rhombohedral vanadium(III) sulfide (V2S3) (R-3c, No. 167) by r2SCAN → mean atomic volume 15.6 Å³ per atom
trigonal BaScCoO6 (P312, No. 149), constrained to the BaScIrO6 lattice by BLYP → near-Fermi-level density of states (DOS, window half-width ≈ 0.2 eV) 0.676 states/eV per atom, spin polarization near the Fermi level -99.96 %, maximum spin magnetic moment on a single atom 1.427 Bohr magnetons
monoclinic CsRbAgSb (P21/m, No. 11) by r2SCAN (remark: doubtful) → electron effective mass 0.44 m₀
tetragonal LuCoGa5 (P4/mmm, No. 123), uniaxially strained by -0.8% along [110] by r2SCAN → mean strain normal to the load axis 0.218 %
trigonal Fe3Cu2 (P-3m1, No. 164) by r2SCAN (remark: doubtful: it includes the strain energy of another functional's geometry) → enthalpy of formation 0.50 eV per atom
orthorhombic Fe11Si (Cmmm, No. 65) by SevenNet-0 (machine-learned potential) → enthalpy of formation -0.11 eV per atom
orthorhombic YTiCu6 (Pmm2, No. 25) by r2SCAN+SOC (remark: doubtful: it includes the strain energy of another functional's geometry) → enthalpy of formation -0.11 eV per atom
monoclinic C5H13Cl3N2Zn (P21, No. 4), pressurized to 4 GPa by HSE06+D3 → calculated direct band gap 7.027 eV
tetragonal SrInAlS4 (P4/nbm, No. 125), constrained to the SrGaAlS4 lattice by r2SCAN+D3(BJ)-ATM → calculated VBM–CBM gap 3.16 eV
triclinic La4Al3InO12 (P-1, No. 2) by r2SCAN → electron effective mass 1.43 m₀
cubic Mg2SnS4 (Fd-3m, No. 227) by SCAN0 → calculated VBM–CBM gap 2.44 eV; vs experimental value: Mg2SnS4 (orthorhombic, Pnma): band gap 2.05 eV (approximate)
trigonal Ag3Sn4 (P-3m1, No. 164) by LAK → calculated VBM–CBM gap 0.00 eV
K2NiF4-type dicalcium silicate, pressurized to 8 GPa by GLLB-SC → electron effective mass 0.67 m₀
NaCrSe2 (P-3m1), at 3 GPa by optPBE-vdW → magnetic moment 0.75 μB per atom; vs experimental value: NaCrSe2 (R-3m) at ambient pressure: saturation moment per atom 0.75 μB (single crystal, in a saturating field, 2 K, SQUID magnetometry)
cubic Cs2InCrI6 (Fm-3m, No. 225) by PET-OMat-S (machine-learned potential) (remark: not the ground state) → mean atomic volume 44.9 Å³ per atom
tetragonal calcium titanate perovskite, uniaxially strained by +2.4% along [100] by GW (G₀W₀@r2SCAN) → calculated VBM–CBM gap 3.86 eV; vs experimental value: unstrained CaTiO3 (Pnma): band gap 3.4 eV (single crystal)